DFT results

At the r2SCAN level, HgO (space group P63mc) shows an atomic volume of 17 A^3/atom. Experimentally, HgO (Imm2) has a volume of 16.13 Å³/atom (diffraction).
At the HSE06 with spin-orbit coupling level, Ca3GaSbO7 (space group I4mm) shows a HSE06 spin splitting at the conduction band minimum of 0.000 meV, a bandgap calculated using HSE06 with SOC of 3.73 eV, a HSE06 spin splitting at the valence band maximum of 0.000 meV, a VBM Rashba splitting coefficient calculated with HSE06 of 0.01 eV Å, a Rashba spin-orbit coupling parameter at the bottom of the conduction band in HSE06 of 0.0248 eV Å and a HSE06+SOC band gap indirectness (E_dir − E_g) of 0.58 eV.
According to r2SCAN+rVV10, Cu3 Tb7 Te12 (space group P1) has an atomic volume of 31 A^3/atom.
At the DD-RSH-CAM with spin-orbit coupling level, Cd1 Hg1 S2 (space group P3m1) shows a computed electronic band gap of 1.5 eV.
According to Meep, on r2SCAN+rVV10 with the gap of HSE06, calciotantite (CaTa4O11) has an efficiency η of a metalens zone (λ = 633 nm) of 33.1 %.
At the r2SCAN+U with independent particles and HSE06's gap, at long wavelengths level, Fe2 O5 P1 (space group C2/c) (gap: HSE06, wavelength: 589, thickness: 200) shows a long-wavelength refractive index (IPA) of 2.49 and a zero-frequency birefringence at the independent-particle level of 0.787.
According to r2SCAN, Li7 O6 Sb1 (space group R3) has an atomic volume of 9 A^3/atom. Measurements on it find a volume of 9.05 Å³/atom (diffraction).
According to Boltzmann equation in r2SCAN+rVV10, Cd1 Mg1 Se1 Te1 (space group R3m) has a wave-like tunneling fraction of the lattice thermal conductivity at 300 K from the Boltzmann transport equation with r2SCAN of 0.84 %, a κ_L anisotropy (max/min) at 300 K from the r²SCAN phonon BTE of 1.25, a minimum over directions of the lattice thermal conductivity κ_l at 300 K from r2SCAN Boltzmann transport of 5.61 W/m·K, an average phonon linewidth-to-frequency ratio at 300 K from the Boltzmann transport equation with r2SCAN of 1.46 % and a Tr(κ_L)/3 at 300 K from DFT (r2SCAN) and the Boltzmann transport equation of 6.55 W/m·K.
At the the Boltzmann equation for a metal (r2SCAN, scaled by Ziman's formula, with PBEsol's spin-orbit correction) level, N1 Ta1 Ti1 (space group P3m1) shows a r2SCAN Ziman electron-phonon resistivity at 77 K, SOC-corrected where applicable of 2.02 μΩ-cm.
At the r2SCAN+U level, Ca1 Mg14 O16 V1 (space group P4/mmm) shows a theoretical density of 3.68 g/cm^3 and a signed distance to the hull of all other phases (positive above) of 43 meV/atom.
According to r2SCAN+rVV10, the (0001) facet of Cs6 Pb1 Se4 (space group P6_3mc) has a surface energy per unit area of 0.3 J/m^2.
According to r2SCAN, the (210) facet of antiperovskite Nd3InN (space group Pm-3m) has an electron work function of 2.8 eV.